Mg4MnCd3S4Te4 (space group Cm), +3% uniaxial strain along [010] by HSE06 -> net magnetic moment 0.3 μB/atom
ordered Ti₅Ta₀.₅Nb₀.₅ (space group C2/m, monoclinic), under biaxial strain of +3.6% in the (001) plane by PBEsol -> volume 17 Å³/atom
HfSnS₄ (space group C2/m, monoclinic) by MACE-MPA-0 (machine-learned potential) (remark: doubtful: it includes the strain energy of another functional's geometry) -> formation energy -0.9 eV/atom
LiScSeTe (space group R3m) by PET-OMat-S+D3(BJ) (machine-learned potential) -> bulk modulus 34 GPa
Hg₅ZnSe₅Te (space group P3, trigonal), under biaxial strain of +2% in the (0001) plane by HSE06 -> calculated band gap 0.2 eV
C₄H₆N₆O₃ (space group C2/c, monoclinic), under biaxial strain of +2.4% in the (001) plane by HSE06+D3 -> lattice constant a 13.06 Å, lattice constant b 8.942 Å, lattice constant c 7.020 Å, density 1.660 g/cm³, mean distance to the nearest neighbour 1.144 Å, shortest distance from O to its first shell of neighbours 0.991 Å; vs experiment: C4H6N6O3 (C2/c): a = 12.844, b = 8.919, c = 6.988 Å (100 K, X-ray diffraction, on the paper's own axes)
Ca₂AuO₂Cl (space group R-3m, rhombohedral) by r2SCAN -> mean electron effective mass 0.57 m_e
HfZr₂Pt₂NiAl₃ (space group Imm2, orthorhombic) by r2SCAN -> density 9.683 g/cm³, mean distance to the nearest neighbour 2.612 Å, lattice constant a 7.064 Å, lattice constant b 12.22 Å, lattice constant c 7.080 Å
2H-CuAlO₂, +1.6% strain applied along the [11-20] axis by r2SCAN -> energy relative to the unstrained cell 2.117 meV/atom, uniaxial stress, positive in tension 4.475 GPa
MnSe (space group P-3m1, trigonal), under biaxial strain of +2% in the (0001) plane by r2SCAN -> net magnetic moment 0.0 μB/atom
RuIn₃ (space group P4₂/mnm, tetragonal), under biaxial strain of -0.75% in the (110) plane by HSE06 -> volume 22 Å³/atom
Cs₄AsI (space group R-3m, rhombohedral), P2/m-ordered, unlike-pair fraction 50% by PBEsol -> energy relative to the R-3m order 0.003 meV/atom
Au₇Cu₂ (space group P-31m, trigonal) by EAM (force field) -> lowest optical phonon at the zone centre (negative if imaginary) 45.62 cm⁻¹
tetragonal LaVO₄ (space group I4₁/amd, tetragonal), +2% strain along the [100] axis, no transverse cell relaxation by TPSS -> mean electron effective mass 1.26 m_e
Ru₂In₃Pb (space group Pmma, orthorhombic) by rev-vdW-DF2 (remark: doubtful: it includes the strain energy of another functional's geometry) -> energy relative to the Fmmm order 0.542 meV/atom
ordered LiSn₁.₅Ge₀.₅Te₃ (space group C2/m, monoclinic) by PBEsol -> density of states within about 0.4 eV of the Fermi level 0.343 states/eV per atom
Fe5RhPt2 (space group I4/mmm), +1% biaxial strain in the (001) plane by PBEsol -> net magnetic moment 1.8 μB/atom
ScSn₂TaO₆ (space group Fm-3m, cubic) by PBEsol -> mean electron effective mass 0.24 m_e
BI₃ (space group P6₃/m, hexagonal), at a pressure of 8 GPa by PBEsol+D3 -> bulk modulus 49 GPa
beta-Y₂Si₂O₇, at a pressure of 3 GPa by MGGAC -> hole mass (harmonic mean over directions) 2.501 m_e
CaB₂Se₄ (space group I4/m, tetragonal) by r2SCAN -> calculated smallest direct gap 2.668 eV
LaHf (space group Pm-3m, cubic) by vdW-DF3-opt2 (remark: doubtful) -> density of states within about 0.2 eV of the Fermi level 1.346 states/eV per atom, mean Fermi velocity 3.040 10⁵ m/s
Mo₃NbSe₈ (space group P-6m2, hexagonal) by r²SCAN+D3(BJ) -> formation energy -0.8 eV/atom
ordered Ba₀.₂₅Sr₀.₂₅Ca₀.₅S₂ (space group P422, tetragonal) by HSE06 -> formation energy -1.5 eV/atom
Cs₂LiCoI₆ (space group P-3m1, trigonal) by PBEsol -> volume 37 Å³/atom
AsSI (space group P-1) by LDA -> mean electron effective mass 0.48 m_e
wurtzite HgSe by OFR2 -> volume 29 Å³/atom; vs experiment: HgSe (F-43m): volume = 28.15 Å³/atom (diffraction)
TaSiC₂ (space group Pmm2, orthorhombic) by MS2 -> density of states within about 0.2 eV of the Fermi level 0.310 states/eV per atom, mean Fermi velocity 4.032 10⁵ m/s
CFN (space group P4/nmm, tetragonal) by r²SCAN+D3(BJ) -> volume 17 Å³/atom
TlPS3 (space group Immm) by HSE06 -> lattice constant a 7.099 Å, lattice constant b 8.346 Å, lattice constant c 9.096 Å, density 4.086 g/cm³, mean distance to the nearest neighbour 2.279 Å; vs experiment: a = 6.892, b = 7.932, c = 9.019 Å (diffraction, on the paper's own axes)
Nb₂PtNi (space group P2₁/m, monoclinic) by r2SCAN -> volume 15 Å³/atom
Zr2Ta3Cr (space group R-3m), +2.4% uniaxial strain along [1-100], other dimensions held by r2SCAN -> reflectance at 589 nm 58.52 %, refractive index at 589 nm 3.769, extinction coefficient at 589 nm 3.688, refractive index at 193 nm 1.469, extinction coefficient at 193 nm 2.591